* MoNiGa (space group P-62m), on the lattice of TaNiGa: AM05 computed bandgap energy 0.00 eV
* Rb<sub>4</sub>HCl<sub>3</sub> (space group Cmmm), at 4 GPa: M11 computed bandgap energy 9.54 eV
* CaPdAl<sub>6</sub> (space group P4/mmm), -0.8% biaxial strain in the (001) plane: LAK computed bandgap energy 0.00 eV
* fluorite calcium fluoride: LDA computed bandgap energy 7.36 eV [expt.: band gap 12.0 eV (298 K)]
* La<sub>4</sub>NiPt<sub>3</sub>Si<sub>4</sub> (space group C2), at 1.5 GPa: HSE06 computed bandgap energy 0.00 eV
* Al<sub>2</sub>PSb (space group R3m), -3% biaxial strain in the (10-10) plane: CAM-B3LYP computed bandgap energy 3.45 eV
* CsHF (space group C2/m): CAM-B3LYP computed bandgap energy 10.31 eV
* ZrPd<sub>2</sub>Au (space group I4/mmm), at 20 GPa: r2SCAN+SOC computed bandgap energy 0.00 eV
* BaAu2Sn2 (space group I4/mmm): AM05 (remark: doubtful: it relaxed to a cell whose proportions differ from the given one's by over 8%) computed bandgap energy 0.00 eV
* MnAg<sub>2</sub>AuS<sub>4</sub> (space group I-42m), +1% biaxial strain in the (001) plane: r²SCAN computed bandgap energy 0.00 eV
* CaMg<sub>2</sub>Se<sub>3</sub> (space group Immm), on the lattice of CaMg2S3: evGW0@r2SCAN computed bandgap energy 3.87 eV
* CsLiMgS<sub>2</sub> (space group C2/m): GW (G0W0 from HSE06) computed bandgap energy 5.21 eV
* iron monosilicide (FeSi) (space group Pm-3m), at 12 GPa: HSE03 computed bandgap energy 0.00 eV [expt.: FeSi (B20 (ε), P213) at ambient pressure: band gap 0.05 eV]
* CClN (space group Pmmn): LDA computed bandgap energy 5.23 eV
* BaAl<sub>2</sub>SiSe<sub>6</sub> (space group P1): evGW0@PBEsol computed bandgap energy 3.65 eV
* EuAgSeF (space group P4/nmm), +2% uniaxial strain along [110]: HSE06 (remark: doubtful) computed bandgap energy 1.25 eV [expt.: unstrained EuAgSeF (P4/nmm): band gap 2.11 eV (powder, diffuse reflectance spectroscopy)]